DFT results

intermetallic TiCuAl(112̄0) [P3m1, no. 156], d_slab = 6.9 Å / EAM (force field) / surface energy σ: 1.42 J m-2
barium strontium titanium oxide BaSr₂Ti₃O₉ [P3̄m1, no. 164] / GGA-PBE / theoretical largest spacing between adjacent energy levels near the Fermi level: 1.801 eV / theoretical highest occupied to lowest unoccupied eigenvalue gap: 1.801 eV
GaSb (gallium antimonide), (1 1 0)-oriented surface, d_slab = 13.2 Å / GGA-PBE / surface energy σ: 0.45 J m-2
cadmium zinc sulfide CdZnS₂ [P3m1, no. 156], (112̄0)-oriented surface, d_slab = 5.9 Å / GGA-PBEsol / average nearest-neighbor distance ⟨d_NN⟩: 2.323 Å / slab thickness between the outermost nuclei: 4.378 Å / minimum interatomic distance: 2.241 Å
Mg₂CdZnS₂O₂ [Pm, no. 6] / r²SCAN / unit-cell parameter a: 5.880 Å / unit-cell parameter b: 3.707 Å / cell length c: 6.268 Å / calculated density: 3.922 g/cm3 / average nearest-neighbor distance ⟨d_NN⟩: 2.100 Å / interaxial angle β in the conventional cell: 91.84 deg
zirconium titanium arsenide ZrTiAs₂ [P6̄m2, no. 187], P dopant on an As site (PAs) (next to 6 Zr), 1-in-16 replacement / GGA-PBEsol / unit-cell parameter a: 3.691 Å / cell length c: 12.35 Å / doped-site bond distance d_avg, averaged over the 6 nearest neighbours: 2.690 Å / relative change in volume per atom: -0.520 %
zinc blende mercury selenide(1 1 0), d_slab = 8.7 Å / HSE / theoretical E_g^dir: 1.311 eV [measured: bulk HgSe (F-43m): band gap 0.0 eV (zero-gap material)]
barium phosphide Ba₃P₄ [Cc, no. 9], neutral interstitial H atom (Hᵢ), 28 atoms per supercell / r²SCAN / largest displacement magnitude among host-lattice atoms: 0.226 Å
BaSrCd4P4 [C2/m], neutral Cd vacancy (site 1 of 2), 30-atom cell / r2SCAN+D4 (remark: doubtful: the moment doesn't fit the electron count, so bands are partly filled on this k-mesh) / theoretical largest spacing between adjacent energy levels near the Fermi level: 1.154 eV / theoretical highest occupied to lowest unoccupied eigenvalue gap: 0.000 eV
TiNbC2 [P4/mmm], (110) surface, 4.4 Å film / GGA-PBEsol / surface energy σ: 1.95 J m-2
intermetallic Pt₂Bi₃ [P6₃/mmc, no. 194] / revPBE / DOS near E_F (about ±0.4 eV): 0.493 states/eV per atom
ZnO (zinc oxide), (101̄0)-oriented surface, d_slab = 5.7 Å / PBE+D3 / VBM depth below vacuum: 5.86 eV [measured: ionisation energy 7.82 eV ((10-10) face)]
intermetallic RuNiGaAl(1 1 0) [P4mm, no. 99], d_slab = 6.3 Å / GGA-PBE (remark: doubtful: it includes the strain energy of another functional's geometry) / surface energy σ: 1.59 J m-2
GeSiN₂O [Cm, no. 8] / GGA-PBE / unit-cell parameter a: 5.673 Å / unit-cell parameter b: 9.167 Å / cell length c: 5.034 Å / calculated density: 3.672 g/cm3 / average nearest-neighbor distance ⟨d_NN⟩: 1.721 Å / interaxial angle β in the conventional cell: 90.52 deg
Ta2NbSi6 [C222] / GGA-PBE / K_0: 182 GPa
intermetallic ZnAl₆ [R3̄m, no. 166], Ga dopant on an Al site (GaAl) (site 1 of 3), 1-in-24 replacement / GGA-PBE (remark: doubtful) / cell length c: 47.98 Å